At the DFT-HSE06 level, Ti5Co2 in No. 15 (under 10 GPa pressure) (remark: doubtful: the cell's symmetry or starting geometry may have kept it from a lower structure) shows a DOS within ~0.4 eV of E_F of 0.472 states/eV per atom. According to DFT-PBEsol, ZrNbPd12Sb2 in No. 139 (+0.8% uniaxial strain parallel to [100]) has a DOS within ~0.4 eV of E_F of 0.492 states/eV per atom, a ΔE vs. the undeformed cell of 0.397 meV per atom and an applied uniaxial stress (σ > 0 for tension) of 1.062 GPa. According to DFT-r2SCAN, Ca3GeSe4 in No. 123 (fixed Ca3SnSe4 cell) has a G_VRH of 32.19 GPa, a VRH-averaged elastic modulus E of 77.59 GPa, a stiffness matrix element C11 of 87.76 GPa, a stiffness matrix element C12 of 28.64 GPa and a stiffness matrix element C13 of 16.19 GPa. At the DFT-HSE06 level, HfWSi2C4 in No. 156 (P3m1 ordering, 10% unlike pairs) (remark: doubtful: it includes the strain energy of another functional's geometry) shows a ΔE_f of 0.09 eV atom⁻¹. At the mTASK level, Cd2Sn2SeS3 in No. 139 shows a DOS within ~0.2 eV of E_F of 0.109 states/eV per atom. At the DFT-r2SCAN level, ZrVN2 in No. 156 shows a volume per atom of 10.4 Å³ per atom. According to r2SCAN+D3(BJ), K2CuC2O6 in No. 43 has a largest local magnetic moment (spin contribution) of 0.668 Bohr magnetons. According to DFT-PBEsol, Co9InSn2 in No. 164 has a magnetic moment of 1.02 μB/atom. At the DFT-HSE06 level, Ba2PdNiSb2 in No. 187 ((0001)-plane biaxial strain: +2.4%, cell clamped out of plane) (remark: doubtful: the run may have ended in a false, metastable or unconverged electronic or spin state) shows a magnetic moment of 0.06 μB/atom. As measured, VNi2 (Immm) has a = 2.559, b = 3.549, c = 7.641 Å (diffraction, on the paper's own axes). According to DFT-r2SCAN, Pt2Mo-type VNi2 in Immm (+2.4% biaxial strain in the (001) plane) has an a of 2.563 Å, a lattice constant b of 3.616 Å, a cell length c of 7.416 Å, a D_calc of 8.136 g/cm3, an average nearest-neighbor distance of 2.454 Å and a d_min(Ni–first shell) of 2.454 Å. At the HSE03 level, FeCo9Pt2 in No. 156 (remark: doubtful: the cell isn't fully relaxed) shows a DOS within ~0.4 eV of E_F of 0.349 states/eV per atom, a spin polarisation in the vicinity of the Fermi level of -27.55 % and a largest local magnetic moment (spin contribution) of 3.210 Bohr magnetons. At the DFT-PBEsol level, YNbN2 in P3m1 (P3m1 order with 25% unlike pairs) shows a DOS within ~0.4 eV of E_F of 0.209 states/eV per atom and a configurational energy (P63/mmc ordering taken as zero) of 148.9 meV per atom. According to DFT-PBEsol, K2ZnCoH6 in No. 164 (remark: without LO-TO splitting) has a highest phonon wavenumber at q = 0 (without LO–TO splitting) of 1564 cm-1. At the DFT-PBEsol level, Ru2NiSi2 in No. 156 shows a D_calc of 7.425 g/cm3, an average nearest-neighbor distance of 2.395 Å, an a of 3.577 Å, a cell length c of 12.80 Å and a mean distance between the ruthenium site and the 8 closest atoms of 2.472 Å. At the DFT-r2SCAN level, TlLaIn2Cl6 in No. 146 (remark: doubtful: it relaxed to a cell whose proportions differ from the given one's by over 8%) shows a lowest zone-center optical phonon frequency (negative if imaginary) of 34.64 cm-1. According to LC-ωPBE, Zn4AlGaO7 in No. 194 ((0001) plane strained biaxially by +3%) has a calculated direct band gap of 8.629 eV. As measured, MnRhCoGe (LiMgPdSn-type (Y-type) cubic Heusler, F-43m) has a saturation moment per atom of 1.225 μB (5 K, vibrating sample magnetometry up to 50 kOe). At the v2-sregTM level, MnRhCoGe in F-43m (-2% uniaxial strain along [111]) shows a magnetic moment of 1.25 μB/atom. At the DFT-HSE06 level, TiCu2Al in Fm-3m (on the lattice of TiIr2Al) shows a DOS within ~0.2 eV of E_F of 0.343 states/eV per atom and an average Fermi velocity of 6.425 10⁵ m/s. According to HSE12s, CoAl2SO8 in No. 65 has a magnetic moment of 0.08 μB/atom. At the HSE06+BSE level, Rb2O8IBr in No. 119 shows an E_B of the lowest-lying direct exciton of 3.176 eV and an optical gap (lowest bright exciton) of 2.902 eV. Experimentally, CaGe2O5 (P-1) has a volume of 11.35 Å³/atom (diffraction). At the DFT-r2SCAN level, triclinic CaGe2O5 shows a volume per atom of 11.4 Å³ per atom. At the DFT-r2SCAN level, Fe14AlSn in No. 65 ((010) plane strained biaxially by -2%) shows a DOS within ~0.4 eV of E_F of 0.606 states/eV per atom, a spin polarisation in the vicinity of the Fermi level of -45.08 % and a largest local magnetic moment (spin contribution) of 2.885 Bohr magnetons. At the MS2 level, NbMoTi2O8 in No. 21 ((001) plane strained biaxially by -4.5%) (remark: doubtful: the average over energy may be far from the value at the Fermi level itself, and can even change the other way) shows a DOS within ~0.4 eV of E_F of 0.228 states/eV per atom. According to MACE-MPA-0 (machine-learned potential), NaCuSe in No. 67 ((001) plane strained biaxially by +1%) (remark: doubtful: it relaxed to a cell whose proportions differ from the given one's by over 8%) has a ΔE vs. the undeformed cell of 0.215 meV per atom and an average in-plane normal stress (+ tensile, − compressive) of 0.141 GPa.